DFT results

Measurements on unstrained Cd0.5Zn0.5Se (alloy, F-43m) find a band gap of 2.1 eV (experimental value quoted from Adachi's 2009 compilation). Calculations on ordered Cd0.5Zn0.5Se (Cm) (-0.8% (001) biaxial strain) with HSE06@PBE yield a theoretical band gap of 1.79 eV.
With DFT-r2SCAN, we obtain for Os2ThB2 (Fddd) (+1.5% biaxial strain parallel to (010), zero out-of-plane strain) a theoretical band gap of 0.00 eV.
With revPBE+D3, we obtain for ordered Mg0.75Cd0.125Zn0.125S (Cmmm) a theoretical band gap of 1.22 eV.
In experiments on Ta2O5 (phase not stated), the band gap is 4.0 eV. Calculations on tantalum pentoxide (Ta2O5) (Pmm2) with mBJ yield a theoretical band gap of 3.35 eV.
When unstrained HfSiO4 (amorphous) is measured, the band gap is 6.0 eV. Calculations on hafnium silicate (HfSiO4) (Cmmm) (+1.2% (100) biaxial strain) with DFT-PBE yield a theoretical band gap of 1.88 eV.
Calculations on SnTiPb2O6 (Pmm2) with B3LYP yield a theoretical band gap of 3.48 eV.
Calculations on Nb2SiN (P4/mmm) (+2.25% [110]/[001] shear strain) with DFT-PBEsol yield a theoretical band gap of 0.00 eV.
With DFT-HSE06, we obtain for GaScYN3 (P3m1) (keeping the YScInN3 lattice) a theoretical band gap of 1.98 eV.
With HSEsol, we obtain for PtSnS4 (C2/m) (keeping the SnPtSe4 lattice) a theoretical band gap of 1.22 eV.
With DFT (LDA), we obtain for MoW2Nb2 (Cm) (-1.5% (001) biaxial strain) a theoretical band gap of 0.00 eV.
Measurements on unstrained LiCl (rock salt, Fm-3m) find a band gap of 9.4 eV (mostly low-temperature values). Calculations on rock-salt LiCl (Fm-3m) (+1% biaxial strain in the (111) plane) with GW (G0W0@LDA) yield a theoretical band gap of 9.07 eV.
With PBE0, we obtain for ordered Sn0.75Ge0.25O2 (I-42m) a theoretical band gap of 3.33 eV.